CuAl4Si in I41/amd by BLYP (remark: doubtful: it includes the strain energy of another functional's geometry) -> formation enthalpy -0.09 eV atom⁻¹
Na₂GeCl₄ in No. 65 by DFT-PBEsol -> formation enthalpy -1.42 eV atom⁻¹
HgSc₂Se₂Te₂ in No. 5 by PET-OMat-S (machine-learned potential) -> formation enthalpy -0.89 eV atom⁻¹
CsKBiF₆ in No. 156 by DFT-PBEsol -> formation enthalpy -2.44 eV atom⁻¹
MgHfZrAg in No. 99 by DFT-r2SCAN -> formation enthalpy -0.11 eV atom⁻¹
Nb₂Mo₄IrPt in No. 6 by PET-OMAD-S (machine-learned potential) -> formation enthalpy -0.22 eV atom⁻¹
MgAg₂SnSSe₃ in No. 8 by MS2 (remark: doubtful: it includes the strain energy of another functional's geometry) -> formation enthalpy -0.49 eV atom⁻¹
BaAg₂SiSe₃S in No. 8 by DFT-PBEsol -> formation enthalpy -0.81 eV atom⁻¹
TaWGeSi₃ in No. 99 by WC -> formation enthalpy -0.35 eV atom⁻¹
MgLaScCd in No. 216 by r²SCAN+D3(BJ) -> formation enthalpy -0.18 eV atom⁻¹
Ca2SnS3 in P-3m1 by DFT-PBEsol -> formation enthalpy -1.59 eV atom⁻¹
SrMg₄Sc in No. 216 by DFT-PBEsol -> formation enthalpy 0.01 eV atom⁻¹
YPd₅Ge in No. 123 by DFT-PBEsol -> formation enthalpy -0.75 eV atom⁻¹
Sr₂CaLaIr in No. 123 by AM05 -> formation enthalpy -0.14 eV atom⁻¹
BaLa₃Al₈ in No. 156 by TM -> formation enthalpy -0.40 eV atom⁻¹
ScNb₂Ru₃ in No. 123 by OFR2 -> formation enthalpy -0.42 eV atom⁻¹
SnO₂ (stannic oxide) in No. 62 by SevenNet-l3i5 (machine-learned potential) -> formation enthalpy -1.50 eV atom⁻¹; vs experiment: SnO2 (rutile, P42/mnm): formation enthalpy -138.8 kcal/mol
CaHfSb in P4/nmm by PET-OMAD-S (machine-learned potential) -> formation enthalpy -0.73 eV atom⁻¹
MgZnSn₂P₃Sb in No. 1 by BEEF-vdW -> formation enthalpy -0.20 eV atom⁻¹
Al₂Te₅ in No. 87 by PET-OMAD-S (machine-learned potential) -> formation enthalpy -0.29 eV atom⁻¹
KLiCdSe₂ in No. 119 by PET-OMAD-S (machine-learned potential) -> formation enthalpy -1.01 eV atom⁻¹
LaAl₃ (lanthanum trialuminide) in No. 221 by MS2 (remark: doubtful: it includes the strain energy of another functional's geometry) -> formation enthalpy -0.33 eV atom⁻¹; vs experiment: LaAl3 (P63/mmc): formation enthalpy -0.456 eV/atom (powder, direct calorimetry)
MgCuPtAl in F-43m by DFT-HSE06 (remark: doubtful: it includes the strain energy of another functional's geometry) -> formation enthalpy -0.71 eV atom⁻¹
LaCuSn in F-43m by RPA@r²SCAN -> formation enthalpy -0.65 eV atom⁻¹